formula  space group  case  functional  remark  result  lab value
ordered Mg0.2Zn0.8O  R3m  -  GGA-PBE  -  calculated band gap 1.1 eV  Mg0.2Zn0.8O (alloy, wurtzite, P63mc): optical gap 3.75 eV (film, 300 K, nominal composition, Mg fraction 0.1725 by EDX, Tauc plot of absorption)
AlSi3Ti4  Pm  -0.8% (010) biaxial strain  LAK  -  density of states within about 0.2 eV of the Fermi level 0.496 states/eV per atom  -
BiCa3N  Pm-3m  with the lattice vectors of Sr3NBi  PET-OMAD-S (machine-learned potential)  without LO-TO splitting  top optical phonon 257 cm⁻¹  -
gallium(II) sulfide  -  two-dimensional structure  HSEsol  -  electron affinity 3.4 eV  -
cadmium metastannate  R32  +1.5% (11-20) biaxial strain  GGA-PBE  -  strain normal to the (11-20) plane -1.516 %  -
AlB7N6P2  Pm  under 1.5 GPa  GFN1-xTB (tight binding)  -  volume 11 Å³ per atom  -
O2-type lithium cobalt oxide  -  -0.75% (0001) biaxial strain  GGA-PBEsol  without LO-TO splitting  top optical phonon 640 cm⁻¹  unstrained LiCoO2 (R-3m): highest zone-centre phonon 594 cm⁻¹ (powder, Raman mapping)
Ag2O2Pd  Immm  +2.4% (001) biaxial strain  GGA-PBE  -  longest distance from Pd to its first shell of neighbours 2.070 Å; strain normal to the (001) plane -2.996 %  -